Calculated properties

| compound | symmetry | system | theory | remark | result | lab value |
|---|---|---|---|---|---|---|
| Pt2FeMn | Pmmm | - | DFT (PBE) | - | calculated band gap 0.00 eV | - |
| Fe3Li2SbO8 | Cc | - | r2SCAN+U | the magnetic order is undecided | largest atomic moment 3.98 μB; magnetisation 0.39 T; lead of parallel spins over the best other order -69 meV per magnetic atom | - |
| CdC2N2 | P-3m1 | - | DFT (r2SCAN) | - | energy of formation 0.67 eV per atom | CdC2N2 (Pn-3m): formation enthalpy 162 kJ/mol (298 K) |
| ScPt2Cd | Fm-3m | - | DFT (r2SCAN) | - | net moment 0.00 μB per atom | - |
| NiAgCs2F6 | Pmc21 | - | r2SCAN+U | - | net moment 0.00 μB per atom | - |
| Zn2I3Br | C2 | - | r2SCAN+rVV10 | - | volume 34.4 Å³ per atom | - |
| FeMgSiO4 | Imma | - | r2SCAN+U | - | density 4.20 g/cm³; energy above competing phases 22 meV/atom | - |
| Mn4KO8 | C2/m | - | r2SCAN+U+rVV10 | - | energy of formation -1.91 eV per atom | - |
| YPoCl | Cmcm | - | r2SCAN+rVV10 | - | density 5.65 g/cm³; cohesive energy 4.61 eV/atom | - |
| VClF2 | Cc | - | r2SCAN+U | - | density 3.17 g/cm³ | - |
| Pr2Li6BC | C2/m | - | r2SCAN+rVV10 | - | energy of formation -0.13 eV per atom | - |
| HfEuSbO6 | P312 | - | DFT (PBEsol) | - | energy to lift an f electron into the empty bands, in the Hubbard-I limit 8.2 eV | - |
| ZnAu2La2Si | Pmc21 | - | a learned potential, which relaxed it where DFT didn't | - | volume, as a learned potential alone relaxes it 22.66 Å³ per atom; formation energy, as a learned potential alone relaxes it -0.724 eV per atom; energy above rivals, as a learned potential alone relaxes it 37 meV per atom | - |
| Na2CdZnSb2 | Pmn21 | - | DFT (PBE) | - | volume 26.1 Å³ per atom | - |
| Cs2CuSbBr6 | Fm-3m | - | HSEsol | - | net moment 0.00 μB per atom | - |
| V2CrMgO6 | R3 | - | DFT (r2SCAN) | - | energy of formation -2.66 eV per atom | - |
| Te2Se | P3m1 | - | r2SCAN+rVV10 | - | density 6.11 g/cm³; energy above competing phases 52 meV/atom; cohesive energy 2.52 eV/atom | - |
| CoNaCsI4 | P21 | - | r2SCAN+rVV10 | - | net moment 0.00 μB per atom | - |
| niobium oxynitride | I41md | - | DFT (r2SCAN) | - | density 5.17 g/cm³; cohesive energy 6.59 eV/atom | - |
| CdBaO2 | I-42d | - | DFT (PBE) | - | density 6.05 g/cm³; energy above competing phases 71 meV/atom; cohesive energy 3.97 eV/atom | - |
| Pt3Hf2Sc3 | P63/mcm | - | DFT (r2SCAN) | - | net moment 0.00 μB per atom | - |
| Ca2CoRuO5 | Cc | - | r2SCAN+U | - | net moment 0.11 μB per atom | - |
| LiCrF4 | C2 | - | r2SCAN+U | - | calculated band gap 3.41 eV | - |
| ZnCr2O4 | Fd-3m | - | DFT (r2SCAN) | - | density 5.39 g/cm³; energy above competing phases -57 meV/atom; cohesive energy 5.11 eV/atom | density 5.29 g/cm³ (298 K) |
| Ir7Ta | P4/mmm | - | DFT (r2SCAN) | - | density 21.77 g/cm³; cohesive energy 7.53 eV/atom; states at Fermi level 0.78 per eV per atom | - |
| Zr3Cu4Ba2S10 | C2/m | - | hybrid DFT (HSE06) | - | calculated least direct gap 1.03 eV | - |
| W2Rb3Cl9 | P63/mmc | - | HSEsol | - | energy of formation -1.46 eV per atom | W2Rb3Cl9 (phase not stated): formation enthalpy -2477 kJ/mol, or -1.834 eV/atom (298 K, combustion and solution calorimetry) |
| europium(II) carbonate | R-3c | - | r2SCAN+rVV10 | - | energy of formation -2.37 eV per atom | - |
| TlMgVO4 | P63 | - | DFT (r2SCAN) | - | density 4.72 g/cm³; energy above competing phases 28 meV/atom; cohesive energy 5.20 eV/atom | - |
| CaIn2As2 | P63/mmc | - | r2SCAN+rVV10 | - | volume 26.5 Å³ per atom | - |
| TlNdSb2 | Pmmn | non-spin-polarized | r2SCAN+rVV10 | - | density 7.91 g/cm³; states at Fermi level 0.295 per eV per atom | - |
| AgBiS2 | R-3m | - | hybrid DFT (HSE06) | - | calculated band gap 1.10 eV | AgBiS2 (alloy, Fm-3m): band gap 0.79 eV (photothermal deflection spectroscopy) |